K2HoWO4(PO4) (Ibca): calculated and measured properties

Volume: calculated: r2SCAN 15.73 Å³/atom | lab: 15.83 Å³/atom (293 K, diffraction)